orthorhombic Ta₄Si (Pbcm) by r²SCAN -> theoretical band gap 0.00 eV
monoclinic ZnCu₃O₄ (Pm) by r²SCAN -> density 6.51 g/cm³, energy above competing phases 72 meV/atom, cohesive energy 3.98 eV/atom
Sc3AsSe6 (C2/c) by r²SCAN+rVV10 -> energy of formation -1.49 eV/atom
orthorhombic Ni₃MoAs₃ (Pbcm) by r²SCAN+rVV10 -> volume 14.3 Å³/atom
oP10-chromium tetraboride by the RPA on the volume (on r²SCAN's orbitals) -> volume by the RPA 7.39 Å³ per atom; vs expt.: CrB4 (Immm): volume 7.45 Å³/atom (diffraction)
rhombohedral Ru₂RbF₆ (R-3m) by r²SCAN -> net moment 0.11 μB/atom
Cd2BeTe3 (Pna21) by r²SCAN+rVV10 -> density 5.71 g/cm³, energy above competing phases 20 meV/atom, cohesive energy 2.82 eV/atom
monoclinic SnBi₂S₅ (P2₁/m) by r²SCAN -> energy of formation -0.43 eV/atom
tetragonal Mn₂MgCa₂O₂N₂ (I4/mmm) by r²SCAN -> largest atomic moment 3.59 μB, magnetisation 0.00 T, lead of parallel spins over the best other order -745 meV per magnetic atom
hexagonal Cu₄Y₃ErGe₄ (P6₃mc) by r²SCAN+rVV10 -> bulk modulus 91 GPa
monoclinic InFeMg₃N₄ (Cc) by r²SCAN -> largest atomic moment 3.32 μB, magnetisation 0.00 T
orthorhombic Ba₃P₄ (Fdd2) by r²SCAN -> bulk modulus 37 GPa
cubic tellurium (Te) (Pm-3m) by r²SCAN+D4 -> shear modulus 9 GPa, Young's modulus 25 GPa; vs expt.: Te (P3121): Young's modulus 41.2 GPa (291 K); Te (trigonal, P3121): shear modulus 16 GPa
FeRhAl2 (P4/mmm) by r²SCAN -> energy of formation -0.67 eV/atom
orthorhombic Pt₉Si (Cmcm) by r²SCAN -> density 19.25 g/cm³, energy above competing phases 17 meV/atom, cohesive energy 5.80 eV/atom, states at Fermi level 1.12 per eV per atom
rhombohedral GeTaN₃ (R-3m) by r²SCAN -> net moment 0.00 μB/atom
tetragonal Nb₂MnO₃ (P4/mmm) by SCAN -> energy of formation -2.05 eV/atom
tetragonal CoLa₂N₂ (I4/mmm), double counting: fixed, bands: pbesol, kelvin: 600 by PBEsol+DMFT at 600 K with a fixed double counting, paramagnetic -> paramagnet's gap by DMFT 0.0 eV, mass enhancement by DMFT 3.34, electronic heat capacity coefficient γ by DMFT, per formula unit 39.0 mJ/(mol K²), paramagnet's largest lasting local moment along one axis by DMFT 1.16 μB, largest instantaneous local moment along one axis by DMFT 1.71 μB
tetragonal beryllium fluoride (BeF₂) (I-42d) by diffusion Monte Carlo on cohesion (with LDA's fixed nodes, against r²SCAN) -> correction by diffusion Monte Carlo to the cohesive energy -0.06 eV per atom
triclinic V₂Nb₃Ge (P1) by r²SCAN -> density 7.86 g/cm³, energy above competing phases 63 meV/atom, cohesive energy 5.64 eV/atom, states at Fermi level 0.78 per eV per atom
TiWO4 (C2/m) by r²SCAN -> volume 10.7 Å³/atom
rhombohedral Ge₄As₂S (R-3m) by r²SCAN+rVV10 -> net moment 0.00 μB/atom
tetragonal SnCr₆Mg (I4/mmm) by r²SCAN -> energy of formation 0.04 eV/atom
monoclinic Ga₃ScO₆ (C2/m) by r²SCAN -> density 5.22 g/cm³, energy above competing phases 13 meV/atom, cohesive energy 5.48 eV/atom
monoclinic lithium pertechnetate (LiTcO₄) (P2₁/c) by HSE06 -> theoretical band gap 4.67 eV
orthorhombic AlYCa₃Sb₄ (Pnma), no spin by r²SCAN -> volume 30.1 Å³/atom
SrCdHf2O6 (P42/nmc) by r²SCAN -> volume 13.0 Å³/atom
monoclinic RuCaSiSe₅ (P2₁) by r²SCAN -> volume 23.6 Å³/atom
Mn3Fe8O16 (P2) by r²SCAN+U -> net moment 0.48 μB/atom
monoclinic Fe₂Bi₄O₉ (C2) by HSE06 -> theoretical band gap 2.86 eV
boron oxide-I by HSE06 -> theoretical least direct gap 8.71 eV
B4C (Cm) by r²SCAN -> bulk modulus 246 GPa; vs expt.: B4C (R-3m): bulk modulus 247 GPa